formula; symmetry; system; measured; theory; atomic volume [Å3/atom]
tetragonal VF5; P4/n; at a pressure of 6 GPa; VF5 (Pnma) at ambient pressure: volume 14.16 Å³/atom (diffraction); vdW-DF2; 11.6
tetragonal CaAg2Se2; I4/mmm; -; -; r2SCAN; 22.4